First-principles data

| Formula | Symmetry | Case | Theory | Remark | Result | lab value |
|---|---|---|---|---|---|---|
| AlInSe4 | C2/m | - | PBEsol+D3(BJ) | doubtful | CBM effective mass 0.15 m_e | - |
| RbAu3Te2 | No. 164 | - | HSE06 | - | calculated density 7.108 g/cm³; mean nearest-neighbour distance 2.827 Å; average of the 3 shortest interatomic distances from the Te site 2.613 Å | - |
| ordered ZnS0.25Se0.75 | No. 121 | under uniaxial strain of +2% in the [001] direction | PET-MAD-S 1.6+D3(BJ) (machine-learned potential) | - | volume 21.7 Å³/atom | - |
| Sc6NiRu2Ir3 | No. 12 | under uniaxial strain of +3% in the [010] direction | r²SCAN | - | lowest optical phonon frequency at Γ (imaginary shown as negative) 104.8 cm-1 | - |
| LaNbO4 | I41/a | +3% uniaxial strain along [001], other dimensions held | GGA-PBEsol | - | computed direct band gap 4.268 eV | unstrained LaNbO4 (monoclinic fergusonite, C2/c): band gap = 4.35 eV (powder, UV-vis diffuse reflectance) |
| Ru2AlNi | No. 25 | - | MACE-MPA-0 (machine-learned potential) | - | isotropic shear modulus μ (Hill approximation) 80.73 GPa; Young's modulus E in the Hill approximation 212.1 GPa; polycrystalline Poisson's ratio ν (Hill average) 0.314; longitudinal sound velocity vl (polycrystalline) 5.749 km/s; polycrystalline transverse sound velocity 2.996 km/s; Debye temperature (elastic) 421.4 K | - |
| Mg3Cd3S4Te2 | No. 156 | - | MACE-MPA-0 (machine-learned potential) | - | volume 28.4 Å³/atom | - |
| ordered SrSn2Sb1.5As0.5 | No. 8 | - | r²SCAN | - | volume 31.6 Å³/atom | - |
| SrGeF6 | Fm-3m | -2.4% biaxial strain in the (111) plane | r²SCAN | - | lowest optical phonon frequency at Γ (imaginary shown as negative) -45.29 cm-1; average ε∞ 1.799; mean long-wavelength refractive index 1.341; signed birefringence (nε − nω) 0.009 | - |
| 6H-ZnS | - | under 1.5 GPa | GGA-PBEsol | - | low-frequency dielectric constant 8.7 | ZnS (phase not stated) at ambient pressure: static permittivity = 8.3 (300 K) |
| B4AlSb3As2 | No. 44 | under uniaxial strain of +1.5% in the [001] direction | r²SCAN | - | longest As bond length in the first coordination shell 2.203 Å; strain averaged over the two transverse directions -0.321 % | - |
| NaLiCdO2 | No. 12 | - | GGA-PBEsol | doubtful | directionally averaged hole effective mass (harmonic mean) 0.780 m_e | - |